| formula | symmetry | system | functional | remark | result | experiment |
|---|---|---|---|---|---|---|
| monoclinic indium(II) sulfide | No. 12 | - | HSE06@PBE | - | theoretical band gap 1.39 eV | InS (Pnnm): band gap = 1.9 eV (single crystal, 300 K, optical measurements) |
| trigonal ordered Sn0.25Ge0.75 | No. 156 | neutral H interstitial defect, 32-atom supercell | LDA | - | displacement d_max of the most displaced host atom 0.177 Å | - |
| monoclinic AsS2Sb2 | No. 12 | (1 1 0) surface, 7.3 Å thick film | r2SCAN | - | ionization potential 5.39 eV | - |
| monoclinic ordered W0.5Mo0.5Se2 | No. 8 | atomically thin sheet, thickness of 2 layers | HSE06@PBE | - | ionization potential 5.25 eV | - |
| monoclinic KSbSe2 | No. 13 | (0 0 1) surface, 12.5 Å thick film | PBE | - | theoretical minimum direct band gap 1.067 eV | - |
| rhombohedral GaIn2O6Sc | No. 146 | neutral interstitial In, 40-atom supercell | PBEsol | - | displacement d_max of the most displaced host atom 0.672 Å | - |
| ordered In0.25Ga0.75S | - | atomically thin sheet | PBEsol | - | mean distance to the closest neighbouring atom 2.350 Å; distance between the outermost atomic planes 4.890 Å; lattice parameter along the a axis 3.628 Å; unit cell dimension b 6.301 Å; mean separation ⟨d⟩ between gallium and its 4 closest neighbors 2.382 Å; mean separation ⟨d⟩ between indium and its 4 closest neighbors 2.512 Å | - |
| trigonal ordered In0.5Ga0.5Se | No. 156 | atomically thin sheet, thickness of 3 layers | LDA | doubtful | electron affinity χ 5.02 eV | - |
| trigonal tellurium | No. 152 | (0001) surface, 11.9 Å thick film | PBE | doubtful: it includes the strain energy of another functional's geometry | surface energy 0.20 J/m^2 | - |
| monoclinic caustic soda | - | (0 1 0) surface, 15.2 Å thick film | r2SCAN | - | film thickness (nucleus to nucleus) 14.51 Å; minimum nearest-neighbour distance 0.961 Å | - |
| tetragonal B2CrNb2 | No. 127 | neutral Nb monovacancy, 30-site supercell, all Δμ = 0 relative to the elemental phases | PBE | - | defect formation energy 5.49 eV | - |
| Zn2SiO4 | Pbam | (010) surface, 4.7 Å film | PBEsol | - | ionization potential 5.18 eV | - |
| rhombohedral ordered RuGe0.25Si0.75 | No. 146 | neutral Si monovacancy, 32-site supercell, all Δμ = 0 relative to the elemental phases | PBEsol | - | defect formation energy 3.24 eV | - |
| Ni | - | (110) film, about 9 Å thick | PBE | - | lattice parameter along the a axis 2.487 Å; unit cell dimension b 3.516 Å; mean distance to the closest neighbouring atom 2.420 Å; distance between the outermost atomic planes 7.276 Å | - |
| orthorhombic PdPtSi2Ti2 | No. 31 | (1 0 0) surface, 7.6 Å thick film | r2SCAN+rVV10 | - | workfunction 4.63 eV | - |
| tetragonal stannic sulfide | No. 122 | (1 1 0) surface, 7.8 Å thick film | WC | - | surface energy 0.60 J/m^2 | - |
| monoclinic ordered Hf0.5Ti0.5N | No. 12 | (0 1 0) surface, 4.6 Å thick film | PET-MAD-S 1.6 (machine-learned potential) | - | surface energy 3.17 J/m^2 | - |
| CrMoN2 | Pmm2 | neutral Cr vacancy, 32-atom cell, from the pure elements | WC | doubtful: it includes the strain energy of another functional's geometry | defect formation energy 1.02 eV | - |
| In | P63/mmc | (0001) surface, 8.3 Å film | revPBE | - | workfunction 3.81 eV | In (tetragonal, I4/mmm): work function = 4.12 eV |
| indium monoantimonide | - | (1 1 0) surface, 11.5 Å thick film | PBE | - | theoretical band gap 0.60 eV | bulk InSb (zincblende, F-43m): band gap = 0.17 eV (300 K) |
| K2MnS2 | Ibam | - | PBE | not the ground state | highest spin magnetic moment among all atomic sites 4.061 μ_B | ordered moment = 2.279 μB (orthorhombic K2MnS2 type, single crystal, for Mn, 4 K, single-crystal neutron diffraction) |
| monoclinic HfO8TiW2 | No. 10 | - | PBE | - | density of states within about 0.4 eV of the Fermi energy 0.532 states/eV per atom | - |
| monoclinic MoS4Sn | No. 8 | atomically thin sheet, number of layers: 1 | PBE+D3(BJ) | - | mean distance to the closest neighbouring atom 2.451 Å; distance between the outermost atomic planes 3.138 Å; lattice parameter along the a axis 3.300 Å; unit cell dimension b 6.233 Å | - |
| monoclinic aluminum orthoniobate | No. 12 | (1 0 0) surface, 5.8 Å thick film | PBEsol | - | ionization potential 7.58 eV | - |
| tetragonal GeHfO8TiZr | No. 82 | - | PBE | - | V/N 10.8 Å3/atom | - |
| argutite (germanium(IV) oxide) | - | (1 0 1) surface, 9.6 Å thick film | LDA | - | electron affinity χ 6.58 eV | - |
| Bi6S2SeTe6 | - | atomically thin sheet | PBE | - | mean distance to the closest neighbouring atom 3.054 Å; distance between the outermost atomic planes 7.155 Å; lattice parameter along the a axis 7.451 Å; mean separation ⟨d⟩ between selenium and its 6 closest neighbors 3.093 Å; mean separation ⟨d⟩ between sulfur and its 6 closest neighbors 3.052 Å | - |
| ScGaN2 | R-3m | (11-20) surface, 4.7 Å film | PBEsol | - | theoretical minimum direct band gap 0.158 eV | - |
| monoclinic O2STeZr2 | No. 4 | (1 0 0) surface, 11.6 Å thick film | HSE06@PBE | - | theoretical minimum direct band gap 2.349 eV | - |
| AlGa2In3S3Se3 | - | Te-for-Se substitution in a sheet, 1 of 9 replaced | PBEsol | doubtful | ionization potential 5.43 eV | - |
| FeB-type titanium monosilicide | - | (1 0 0) surface, 6.4 Å thick film | PBEsol | doubtful: it includes the strain energy of another functional's geometry | surface energy 2.74 J/m^2 | - |
| tetragonal platinum dibismuthide | No. 139 | - | PBE | - | K_0 51 GPa | - |